Calculated properties

Q: What does GGA-PBE give for monoclinic MoTiN2 in C2/m?
A: The theoretical Eg is 0.00 eV.

Task: estimate the LDA result for CdHgS2 in R-3m.
Answer: mean atomic volume 19.4 Å³/atom

Q: What does GGA-PBEsol give for MnO2 in Fd-3m (-2.25% biaxial strain in the (001) plane, other dimensions held)?
A: The largest local magnetic moment (spin contribution) is 2.781 μB, the total energy per atom referenced to zero strain is 9.774 meV per atom and the average in-plane stress (tensile positive) is -6.160 GPa.
In the lab, unstrained MnO2 (P42/mnm) shows an ordered moment of 2.34 μB (for Mn).

Q: What does MACE-MPA-0 (machine-learned potential) give for tetragonal K2ClBr in P4/mmm (constrained to the Tl2ClBr lattice)?
A: The arithmetic mean of the Voigt and Reuss shear moduli is 4.77 GPa, the E_VRH is 12.62 GPa, the second-order elastic constant C11 is 37.44 GPa, the second-order elastic constant C12 is -1.52 GPa, the second-order elastic constant C13 is -0.86 GPa and the second-order elastic constant C33 is 38.26 GPa.

Q: What does EAM (force field) give for tetragonal Co6PtFe in P4/mmm (under +3.6% shear between [001] and [100])?
A: The total energy per atom referenced to zero strain is 4.646 meV per atom and the shear stress τ is 3.619 GPa.

Q: What does GGA-PBEsol give for β-silicon nitride (relaxed from P63/m)?
A: The formation enthalpy is -1.17 eV atom⁻¹.
In experiments on it, the formation enthalpy is -828 kJ/mol (powder, 298.15 K, fluorine combustion calorimetry).

Q: What does LDA give for tetragonal TiWO4 in I-4m2?
A: The density of states N(E) averaged over approximately EF ± 0.2 eV is 0.289 states/eV per atom.

Q: What does PET-OMat-S (machine-learned potential) give for orthorhombic GaIn2As3 in Imm2?
A: The formation enthalpy is -0.26 eV atom⁻¹.